Simulation summary

## MnCo3B2 (Fmm2, orthorhombic)
HSE03 results
theoretical bandgap energy: 0.00 eV

## Cd2Sn3ZnO6 (Cm, monoclinic), neutral O vacancy (V_O) (next to 1 Cd, 2 Sn and 1 Zn), 24-atom supercell, elemental reference states
MACE-MPA-0+D3(BJ) (machine-learned potential) results
formation enthalpy: 3.24 eV

## ZrAgZnSn (Pmmm, orthorhombic), neutral antisite Zr on the Zn sublattice (Zr_Zn), 32-atom supercell, elemental reference states
r2SCAN results
formation enthalpy: 0.23 eV

## CoAg (P-3m1, trigonal)
MACE-MPA-0 (machine-learned potential) results
elastic stiffness constant C44: 33.38 GPa
Poisson's ratio (Hill): 0.339
speed of sound (longitudinal, polycrystalline): 4.400 km/s
transverse wave speed cT in a polycrystalline solid: 2.170 km/s
elastic Debye temperature θD: 295.8 K

## AlN (F-43m, cubic)
r²SCAN+rVV10 results
volume per atom: 10.4 Å3/atom
expt.: AlN (P63mc): volume 10.43 Å³/atom (diffraction)

## Si2CN4 (Aea2, orthorhombic), substitutional Ge on the C site (Ge_C), 1 of 4 replaced
LDA results
theoretical largest gap near EF: 2.907 eV
theoretical HOMO-LUMO energy gap ΔEHL: 2.907 eV

## La2FeAlO6 (C2/m), Cd substituting for Fe, 1 in 4
r2SCAN results
remark: not the ground state
largest atomic spin magnetic moment: 4.029 μ_B

## Cr4AgZnTe2Se6 (R3m)
PBEsol results
volume per atom: 21.6 Å3/atom